Simulation summary

Calculations on PbAgTeF in P4/nmm with PET-MAD-S 1.6 (machine-learned potential) yield a volume per atom of 23 Å³/atom.
Calculations on BaSiTe₃ in P-1 with GGA-PBEsol yield a volume per atom of 35 Å³/atom.
Calculations on Zn₂Pd₃NiLa₄ in Cm with GGA-PBEsol yield a volume per atom of 21 Å³/atom.
With GGA-PBEsol, we obtain for Al₅FeRu₄ in P4/mmm a volume per atom of 13 Å³/atom.
With r²SCAN, we obtain for InZn₂AgSr in Imm2 a volume per atom of 23 Å³/atom.
Calculations on Sn₂GaAlTe₂ in P2/m with rVV10 yield a volume per atom of 34 Å³/atom.
Calculations on In2Sn2BiSb in Pm with r²SCAN yield a volume per atom of 30 Å³/atom.
Calculations on Ca₂PF in Pmmn with SevenNet-l3i5 (machine-learned potential) yield a volume per atom of 22 Å³/atom.
With MACE-MPA-0 (machine-learned potential), we obtain for Sn₈Ni₃CoPd₂ in P1 a volume per atom of 19 Å³/atom.
Calculations on HgCaBr₂ in R-3m with HSE06 yield a volume per atom of 47 Å³/atom.
Calculations on Cd₂AuAg₃O₈ in P-1 with r²SCAN yield a volume per atom of 13 Å³/atom.
Calculations on rhombohedral Ni₃Se₂ in R32 with MACE-MPA-0 (machine-learned potential) yield a volume per atom of 15 Å³/atom. Experimentally, it has a volume of 15.21 Å³/atom (diffraction).
Calculations on As₂Se₃ in P-3m1 with LDA yield a volume per atom of 22 Å³/atom. Experimentally, As2Se3 (P21/c) has a volume of 25.62 Å³/atom (diffraction).
With GGA-PBEsol, we obtain for Ba2IrNiZn6 in R-3m a volume per atom of 21 Å³/atom.
Calculations on Al₆AgSr in P4/mmm with GGA-PBEsol yield a volume per atom of 20 Å³/atom.
Calculations on Mn2Fe2Pt4Ni5 in Cm with PET-OMat-S (machine-learned potential) yield a volume per atom of 13 Å³/atom.
With OFR2, we obtain for TaSc₄S₂ in Cmcm a volume per atom of 20 Å³/atom.
With HSE06, we obtain for Rb2Pt4SeS5 in Cm a volume per atom of 25 Å³/atom.
With LDA, we obtain for SnCdAg₂S₃Se in Cm a volume per atom of 24 Å³/atom.
Calculations on CuZr₃N in Cmcm with GGA-PBEsol yield a volume per atom of 16 Å³/atom.
With GGA-PBEsol, we obtain for Ge in R-3m a volume per atom of 19 Å³/atom. Experiment gives Ge (Fd-3m) a volume of 22.63 Å³/atom (298 K, diffraction).
Calculations on U₃O₈ in P-31m with MACE-MPA-0 (machine-learned potential) yield a volume per atom of 14 Å³/atom. In the lab, U3O8 (P-31m) shows a volume of 15.12 Å³/atom (diffraction).
Calculations on Ni₂Ru₄Lu₃Y₃ in I4/mmm with GGA-PBEsol yield a volume per atom of 18 Å³/atom.
With GGA-PBEsol, we obtain for Pt₂TiScCa in I-4m2 a volume per atom of 21 Å³/atom.